DFT results

strontium tungsten oxide SrWO₄ (space group Cmc2₁, No. 36) / HSE06+BSE / electron–hole binding energy of the lowest direct excitonic state 0.837 eV / spectral position of the lowest-energy bright exciton 3.341 eV / refractive index at 589 nm including excitonic effects 2.309 [experimental value: SrWO4 (scheelite, I41/a): refractive index = 1.8807 (single crystal, at 632.8 nm, along c, minimum deviation prism)]
HfO2 (space group Pmn21), +3.38% shear strain between [100] and [010] / G0W0+BSE / electron–hole binding energy of the lowest direct excitonic state 0.572 eV / refractive index at 589 nm including excitonic effects 2.208 [experimental value: unstrained HfO2 (phase not stated): refractive index = 2.122 (at 589 nm)]
α-cristobalite GeO₂ (space group P4₁2₁2, No. 92), -1.5% biaxial strain in the (100) plane, other dimensions held / HSE06+BSE / electron–hole binding energy of the lowest direct excitonic state 0.862 eV / refractive index at 589 nm including excitonic effects 1.800 [experimental value: unstrained GeO2 (quartz, P3121): refractive index = 1.735]
α-CO, at 0.5 GPa / HSE06+BSE / electron–hole binding energy of the lowest direct excitonic state 4.208 eV / spectral position of the lowest-energy bright exciton 3.717 eV / refractive index at 589 nm including excitonic effects 1.529 [experimental value: CO (P213): refractive index = 1.3 (film, at 632.8 nm, 20 K, laser interferometry)]
Mg5ZnO6 (space group P-3m1), +0.75% biaxial strain in the (0001) plane / HSE06+BSE / electron–hole binding energy of the lowest direct excitonic state 0.670 eV / refractive index at 589 nm including excitonic effects 1.896
Li₃HF₂ (space group Immm, No. 71) / HSE06+BSE / electron–hole binding energy of the lowest direct excitonic state 1.729 eV / spectral position of the lowest-energy bright exciton 5.634 eV / refractive index at 589 nm including excitonic effects 1.688
rhombohedral TiBaO₃, -2.4% uniaxial strain along [1-100] / HSE06+BSE / electron–hole binding energy of the lowest direct excitonic state 0.414 eV / refractive index at 589 nm including excitonic effects 2.449 [experimental value: unstrained TiBaO3 (perovskite): refractive index = 2.4 (optical)]
silver tin fluoride Ag₃SnF₇ (space group Cm, No. 8) / HSE06+BSE / electron–hole binding energy of the lowest direct excitonic state 1.030 eV
cesium potassium indium chloride CsK₂InCl₆ (space group R3, No. 146), +1% biaxial strain in the (0001) plane / HSE06+BSE / electron–hole binding energy of the lowest direct excitonic state 1.999 eV / spectral position of the lowest-energy bright exciton 3.779 eV / refractive index at 589 nm including excitonic effects 1.732
AgInC4N4 (space group P-43m), at 3 GPa / HSE06+BSE / electron–hole binding energy of the lowest direct excitonic state 1.936 eV / spectral position of the lowest-energy bright exciton 3.890 eV / refractive index at 589 nm including excitonic effects 1.703
HZnOF (space group Pnma, No. 62) / HSE06+BSE / electron–hole binding energy of the lowest direct excitonic state 0.761 eV / spectral position of the lowest-energy bright exciton 4.065 eV / refractive index at 589 nm including excitonic effects 1.646
tetragonal KN₃ / HSE06+BSE / electron–hole binding energy of the lowest direct excitonic state 3.119 eV
fluorite-type MgF2 (space group Fm-3m) / HSE06+BSE / electron–hole binding energy of the lowest direct excitonic state 1.361 eV / spectral position of the lowest-energy bright exciton 8.031 eV / refractive index at 589 nm including excitonic effects 1.472 [experimental value: MgF2 (P42/mnm): refractive index = 1.384 (middle of the visible)]
cesium potassium silver oxide CsKAg₂O₄ (space group C2, No. 5), -3% biaxial strain in the (001) plane / HSE06+BSE / electron–hole binding energy of the lowest direct excitonic state 1.978 eV / spectral position of the lowest-energy bright exciton 1.737 eV
Ba3SrNb2O9 (space group P-3m1), -2.4% biaxial strain in the (0001) plane / HSE06+BSE / electron–hole binding energy of the lowest direct excitonic state 0.703 eV / spectral position of the lowest-energy bright exciton 4.028 eV / refractive index at 589 nm including excitonic effects 2.199
AlB₂N₃ (space group Cm, No. 8), at 8 GPa / HSE06+BSE / electron–hole binding energy of the lowest direct excitonic state 0.356 eV / spectral position of the lowest-energy bright exciton 4.202 eV / refractive index at 589 nm including excitonic effects 2.308